Simulation summary

Within HISS, Ti2VMo2 (R-3m) is found to have a volume of 15.3 Å³ per atom. KMg$_{4}$Sb$_{3}$ (R-3m) (biaxially strained by +1% in the (0001) plane) was studied in r²SCAN, where its volume equals 30.9 Å³ per atom. Within LDA, Ba$_{4}$SeTe$_{3}$ (Pmmm) (remark: doubtful) is found to have a m$_{e}$* of 0.33 m0. InGaO$_{3}$ (Cmc2$_{1}$) was studied in r²SCAN+D3(BJ), where its maximum zone-centre vibrational frequency of the computational cell equals 725.2 1/cm. Li5VO5 (C2/m) was studied in vdW-DF2, where its lowest q = 0 optical phonon frequency ν$_{opt}$ (minus sign if imaginary) equals -402.8 1/cm. Li$_{2}$PtSb (F-43m) was studied in HSE06, where its DOS within ~0.2 eV of E$_{F}$ equals 0.256 states/eV per atom and its Fermi-surface average of v$_{F}$ equals 9.765 10⁵ m/s. HfSi$_{2}$Ge$_{3}$N$_{8}$ (C2/m) was studied in SevenNet-l3i5 (machine-learned potential), where its volume equals 10.2 Å³ per atom. CsCl-type MnPd (+2.4% (001) biaxial strain, out-of-plane dimension fixed) was studied in PBEsol+DMFT (remark: not the ground state), where its largest long-lived d-shell local moment in the paramagnetic state equals 4.027 Bohr magnetons and its maximum instantaneous local moment of a d shell equals 4.097 Bohr magnetons. HfZrV$_{2}$Si$_{2}$ (I4mm) was studied in HSE06, where its compression modulus equals 171 GPa. Within PET-MAD-S 1.6 (machine-learned potential), La2SiO5 (I41/amd) is found to have a lowest q = 0 optical phonon frequency ν$_{opt}$ (minus sign if imaginary) of -69.28 1/cm. Within PBEsol, potassium chloroplatinite (P4/mmm) (remark: without LO-TO splitting) is found to have a highest phonon wavenumber at q = 0 (without LO–TO splitting) of 333 1/cm. As measured, K2PtCl4 (P4/mmm) has a highest zone-centre phonon of 333 cm⁻¹ (powder, Raman). Na2GaAlO4 (I-4) was studied in PBEsol, where its isotropically averaged refractive index n(λ → ∞) equals 1.701 and its double refraction (n$_{e}$ − n$_{o}$) equals 0.028.